{"formula": "Cd2SSe", "sg": "R-3m", "xc": "LDA", "remark": "doubtful", "DOS near E_F (about ±0.2 eV) [states/eV per atom]": 0.167}
{"formula": "Ta4MoC5", "sg": "R-3m", "case": "+0.75% biaxial strain in the (10-10) plane", "xc": "BLYP", "DOS near E_F (about ±0.2 eV) [states/eV per atom]": 0.370}
{"formula": "Cd5SeTe4", "sg": "I-4, no. 82", "case": "+4.5% uniaxial strain along [110], other dimensions held", "xc": "HSE06@PBE", "computed E_gap [eV]": 1.19, "measured": "unstrained Cd5SeTe4 (alloy, F-43m): band gap 1.43 eV (photoluminescence)"}
{"formula": "CHfNZr", "sg": "P2/m, no. 10", "case": "-0.5% uniaxial strain along [001]", "xc": "optB86b-vdW", "DOS near E_F (about ±0.2 eV) [states/eV per atom]": 0.255, "ΔE vs. the undeformed cell [meV per atom]": 0.504, "uniaxial stress (tension positive) [GPa]": -2.228}
{"formula": "cubic AlP", "case": "+0.75% biaxial strain in the (001) plane", "xc": "GW (G0W0 from PBEsol)", "computed E_gap [eV]": 2.22, "measured": "unstrained AlP (zincblende, F-43m): band gap 2.45 eV (298 K, indirect)"}
{"formula": "GaO3Sc", "sg": "C2/m, no. 12", "xc": "GGA-PBEsol", "conduction-band effective mass [m0]": 0.43}
{"formula": "Co2NiRh", "sg": "P3m1, no. 156", "xc": "vdW-DF-cx", "magnetization M [μ_B/atom]": 1.14}
{"formula": "NiPtSi2", "sg": "Pmn2_1, no. 31", "case": "+1% uniaxial strain along [010]", "xc": "LAK", "DOS near E_F (about ±0.2 eV) [states/eV per atom]": 0.246}
{"formula": "hexagonal close-packed Zr", "case": "+3% biaxial strain in the (10-10) plane", "xc": "r²SCAN", "volume [Å^3/atom]": 24.4, "measured": "unstrained Zr (P63/mmc): volume 23.28 Å³/atom (diffraction)"}
{"formula": "CMgSnTe", "sg": "R3m, no. 160", "xc": "PET-MAD-S 1.6 (machine-learned potential)", "bulk modulus K [GPa]": 42}
{"formula": "Mg4O8SiSn", "sg": "F-43m, no. 216", "xc": "MACE-MPA-0 (machine-learned potential)", "volume [Å^3/atom]": 10.8}
{"formula": "β-Ge2Mo", "xc": "GGA-PBE", "DOS near E_F (about ±0.2 eV) [states/eV per atom]": 0.253, "⟨v_F⟩ [10⁵ m/s]": 3.872}